DFT results

RbAs3O8 (C2/c); HSE06; total magnetic moment per atom 0.0 μB per atom
Al4SnO7 (Pmn21), interstitial iodine; the study of a defect (r2SCAN, against HSE06's band edges); E_form (mid-gap Fermi level, growth conditions favoring the defect) 3.71 eV; ΔEf of the interstitial (EF at mid-gap, μ of the pure element) 2.65 eV
wurtsalt ZnZrN2; r2SCAN+rVV10; shear modulus 89 GPa; Young's modulus of elasticity 231 GPa
TlSbTe2 (R-3m), neutral Tl vacancy, Tl-rich; r2SCAN+rVV10; formation enthalpy 0.7 eV
Sr32ScV7N32 (P1); r2SCAN; formation enthalpy -1.1 eV per atom
Lu4Ti3O12 (P-1); r2SCAN; incompressibility 193 GPa
Zn4BeS5 (I-4); DD-RSH-CAM with spin-orbit coupling; calculated Eg 4.5 eV
Zr31TiN32 (Pm-3m); PBEsol; total magnetic moment per atom 0.0 μB per atom
ordered GaAl2O5 (Pnnm); G0W0 with the Bethe-Salpeter equation (from r2SCAN); calculated G0W0+BSE optical gap 4.47 eV; lowest direct exciton energy (G0W0+BSE) 4.48 eV; calculated electron–hole binding energy counted in the optical gap E_opt 2.51 eV
La2IrGe2 (C2/m); r2SCAN; density 8.40 g/cm^3; energy above the convex hull of competing phases -1 meV atom⁻¹; cohesive energy Ec 5.49 eV per atom; Fermi-level density of states 0.64 per eV per atom
EuTl3 (P63/mmc); r2SCAN+rVV10; density 11.44 g/cm^3; energy above the convex hull of competing phases 9 meV atom⁻¹; cohesive energy Ec 2.72 eV per atom; Fermi-level density of states 0.66 per eV per atom
Ca5Ge3 (I4/mcm); r2SCAN; density 3.17 g/cm^3; energy above the convex hull of competing phases 1 meV atom⁻¹; cohesive energy Ec 3.49 eV per atom; Fermi-level density of states 0.20 per eV per atom [lab value: density 3.16 g/cm³ (Cr5B3 type, single crystal, X-ray density)]
beta-CdP2; a search for surface states (r2SCAN); calculated in-gap extent of unoccupied surface states below the bulk CBM 0.00 eV; calculated intrusion of filled surface bands into the bulk gap 0.00 eV; calculated portion of the bandgap spanned by surface states 0.00 eV
KAlTe2 (I4/mcm); r2SCAN; formation enthalpy -1.0 eV per atom
CeMg2Rh3 (P-3m1); r2SCAN; incompressibility 125 GPa
Ga4GeSb2Te (I-4); r2SCAN+rVV10; incompressibility 56 GPa
ScReAl (Imma); r2SCAN; volume 17 Å³/atom
ordered Ga0.25Al0.75N (Pm); DD-RSH-CAM with spin-orbit coupling; calculated Eg 5.7 eV [lab value: Ga0.25Al0.75N (alloy, P63mc): band gap 5.2 eV (film, doped, 295 K, photoluminescence)]
LaAu3 (P63/mmc), (10-10) surface; r2SCAN; r2SCAN-calculated hydrogen adsorption energy ΔE_H -0.123 eV; r2SCAN-calculated adsorption energy E_ads for CO -0.58 eV; r²SCAN adsorption energy difference ΔE_H − ΔE_CO 0.46 eV
Mg2RuZn3 (R-3m), (11-20) surface; r2SCAN; surface energy σ 1.4 J/m2
Ga7MoSi8O28 (P1); r2SCAN; shear modulus 68 GPa; Young's modulus of elasticity 174 GPa
PrNiB4 (I4/mmm); r2SCAN; density 6.28 g/cm^3; energy above the convex hull of competing phases -2 meV atom⁻¹; Fermi-level density of states 0.31 per eV per atom
WMo (Fd-3m), interstitial B; r2SCAN; B binding energy (one added atom) -1.90 eV; relaxation volume Ω_rel of an interstitial boron atom 10.2 Å^3; change in total magnetization of the cell upon insertion of one B atom 0.00 Bohr magnetons
LiGdCu2Sb2 (P-3m1), (0001) surface; RPBE; RPBE adsorption energy of H 0.53 eV; RPBE adsorption energy of S -0.41 eV; RPBE adsorption energy difference E_ads(H) − E_ads(S) 0.94 eV